compound	symmetry	case	theory	remark	result	expt.
2H-BaNiO3	P63/mmc	-1% biaxial strain in the (0001) plane	r²SCAN	-	calculated band gap E_g 1.54 eV	-
palladium nickel germanide PdNiGe2	P21/m	[001] axis strained uniaxially by -3.6%	BLYP	-	density of electronic states g(E) within roughly 0.2 eV on either side of the Fermi level 0.317 states/eV per atom	-
C2H2Cl4	P21/c	pressurized to 0.5 GPa	HSE06+D3(BJ)	-	calculated band gap E_g 6.65 eV	-
SnPb5S2Se4	C2/m	-	r²SCAN	-	⟨d_NN⟩ (Pb site, 6-fold coordination) 3.049 angstrom	-
hexagonal chromium heminitride	-	-	LDA	-	density of electronic states g(E) within roughly 0.2 eV on either side of the Fermi level 1.024 states/eV per atom	-
tantalum cobalt telluride TaCoTe2	P21/c	pressurized to 1.5 GPa	r2SCAN+D3(BJ)	-	volume 21.5 A^3/atom	TaCoTe2 (P21/c) at ambient pressure: volume = 22.21 Å³/atom (298 K, diffraction)
C18H10Cl2N2O4	P21/c	pressurized to 6 GPa	r2SCAN+D3(BJ)	-	cell length a 11.81 angstrom; unit-cell edge length b 3.306 angstrom; lattice parameter c 16.95 angstrom; ρ_calc 2.158 g/cc; mean NN distance 1.199 angstrom; shortest bond length from C to its first coordination sphere 1.073 angstrom	-
Hg2Pb3SnS6	P3m1	-	PBEsol	-	volume 23.5 A^3/atom	-
Li7In	P-1	-	PBEsol	-	minimum optical phonon frequency ω_min at the Γ point (imaginary modes negative) 92.99 cm⁻¹	-
intermetallic Zr2IrGa3	R-3m	-	HSE06	doubtful: it includes the strain energy of another functional's geometry	ΔE_f -0.75 eV/atom	-
GeSi5	P-3m1	-	CHGNet 0.3.0 (machine-learned potential)	-	volume 20.9 A^3/atom	-
Fe3CoMn2	C2/m	-	r²SCAN	-	net magnetic moment μ 2.49 μB per atom	-
LuHBrI	P-3m1	P-3m1 configuration, 25% heteroatomic pairs	LDA	doubtful: it includes the strain energy of another functional's geometry	ΔE_f -1.60 eV/atom	-
NiPd2CuSn4	C2/m	-2.4% uniaxial strain along [001]	PET-MAD-S 1.6 (machine-learned potential)	-	volume 18.8 A^3/atom	-
Li2TaO3	C2/m	Immm order	HSE06	doubtful: it includes the strain energy of another functional's geometry	energy per atom referenced to the C2/m atomic arrangement 14.14 meV atom⁻¹	-
Ti2CoPt2CuAl2	P-4m2	-	PBEsol+DMFT	not the ground state	largest screened d-shell local moment in the paramagnetic phase 1.352 Bohr magnetons; largest unscreened (instantaneous) d-shell local moment 1.708 Bohr magnetons	-